We ran LDA on Cr2PdTe6 [P-31m, No. 162] (pressure: 2 GPa) and found that its density of states within about 0.2 eV of the Fermi energy is 0.455 states/eV per atom, its spin polarization near the Fermi level is 37.17 % and its maximum spin magnetic moment on a single atom is 2.465 μB.

We ran mBEEF on HgGa4As4Se [R3m, No. 160] and found that its theoretical Eg^dir is 0.420 eV.

When TiRuFe2 [P4/mmm, No. 123] (cell parameters taken from VRuFe2) is calculated with PBEsol, the density of states within about 0.2 eV of the Fermi energy is 1.229 states/eV per atom, the average Fermi velocity is 3.256 10⁵ m/s, the spin polarization near the Fermi level is -24.46 %, the maximum spin magnetic moment on a single atom is 1.273 μB, the magnetocrystalline anisotropy per atom (positive favours an easy axis over an easy plane) is -0.058 meV per atom and the K_MCA (> 0 for an easy axis) is -0.791 MJ/m³.

We ran PBEsol on Li2BeSn [F-43m, No. 216] (remark: without LO-TO splitting) and found that its maximum zone-center phonon frequency (no LO-TO splitting) is 397 cm⁻¹.

We ran HISS on PtMn [P4/mmm, No. 123] (uniaxially strained by +2.25% along [100], zero transverse strain) (remark: doubtful: the run may have ended in a false, metastable or unconverged electronic or spin state) and found that its density of states within about 0.4 eV of the Fermi energy is 0.219 states/eV per atom and its maximum spin magnetic moment on a single atom is 4.530 μB. Experiment gives unstrained PtMn (P4/mmm) an ordered moment of 4.3 μB (for Mn, atomically ordered).

When HfVCo2B6 [C2/m] is calculated with PBEsol, the lowest zone-center optical phonon frequency (negative if imaginary) is 151.6 cm⁻¹.

We ran PBEsol on VFe2C [Pna21, No. 33] and found that its maximum first-shell bond length around carbon is 2.387 Å.

When BaCaMnO4 [I4mm] (+1.5% uniaxial strain along [001]) is calculated with PBEsol+U, the magnetic moment is 0.00 μB/atom.

When C10H14MgN4O8 [P-1, No. 2] ((001) in-plane biaxial strain of -1.5%) is calculated with r²SCAN+D3(BJ)-ATM, the theoretical VBM–CBM gap is 3.52 eV.

We ran MACE-MPA-0 (machine-learned potential) on InTe2 [P-3m1] (-0.5% biaxial strain in the (10-10) plane) (remark: doubtful: this method may have relaxed the cell to another structure than the given one) and found that its elastic strain energy is -8.481 meV per atom and its average in-plane stress (σxx + σyy)/2 (tensile > 0) is -0.086 GPa.

When MgZn3S2Se2 [Cmm2, No. 35] is calculated with HSE06, the theoretical Eg^dir is 2.984 eV and the harmonic mean of the directional hole effective masses is 0.434 m₀.

We ran r2SCAN on Fe4Si3Ge3 [C222] and found that its mean atomic volume is 12.5 Å³ per atom.

We ran PBEsol on lutetium trifluoride [Pm-3m, No. 221] (remark: without LO-TO splitting) and found that its maximum zone-center phonon frequency (no LO-TO splitting) is 434 cm⁻¹. Measurements on LuF3 (Pnma) find a highest zone-centre phonon of 528 cm⁻¹ (295 K, polarized Raman).

When HfZr2PtAu2Al3 [Amm2] (-3% biaxial strain in the (001) plane) is calculated with r2SCAN, the maximum first-shell bond length around zirconium is 3.642 Å and the out-of-plane strain normal to (001) is 3.045 %.

We ran LDA on BaNiO3 [P63mc] (remark: doubtful: it includes the strain energy of another functional's geometry) and found that its ΔEf is -2.16 eV per atom.

When Ru2Ni3Al3Si2 [Amm2] (+2% biaxial strain in the (001) plane) is calculated with PBEsol+DMFT, the largest persistent d-electron local moment in the paramagnet is 0.036 μB, the largest instantaneous d-electron local moment is 1.381 μB and the ratio of the quasiparticle effective mass to the band mass is 1.131.

When CoMn7 [Fm-3m, No. 225] is calculated with r²SCAN+rVV10 (remark: not the ground state; doubtful), the mean atomic volume is 10.3 Å³ per atom.

We ran PET-MAD-S 1.6 (machine-learned potential) on In6AlAs6P [R3m] (-2% biaxial strain in the (0001) plane) and found that its elastic strain energy is 8.542 meV per atom and its average in-plane stress (σxx + σyy)/2 (tensile > 0) is -2.586 GPa.

When Cs2PbHgCl6 [Fm-3m, No. 225] (uniaxial strain ε = -2.4% along [111]) is calculated with HSE06 (remark: doubtful), the effective mass of electrons is 0.28 m₀.

We ran PBEsol+DMFT on W3MoCu2Co10 [P4/mmm, No. 123] and found that its theoretical VBM–CBM gap is 0.00 eV.

When CsCl-type MnPd (ε_biax = +2.4% in the (001) plane, all other strains zero) is calculated with PBEsol+SOC (remark: not the ground state), the magnetic moment is 2.21 μB/atom.

We ran PET-MAD-S 1.6 (machine-learned potential) on Ra2Sr2SiGe [P-4m2, No. 115] and found that its Hill-averaged shear modulus GH is 13.89 GPa, its VRH-averaged elastic modulus E is 35.94 GPa, its elastic tensor component C11 is 46.63 GPa, its elastic tensor component C12 is 29.01 GPa, its elastic tensor component C13 is 11.43 GPa and its elastic tensor component C33 is 64.35 GPa.

When Sc5SeS4 [Immm, No. 71] is calculated with r²SCAN+SOC, the theoretical VBM–CBM gap is 0.00 eV.

When Sc4PtNi2Al [R-3m, No. 166] is calculated with MACE-MPA-0 (machine-learned potential), the lowest zone-center optical phonon frequency (negative if imaginary) is 34.71 cm⁻¹.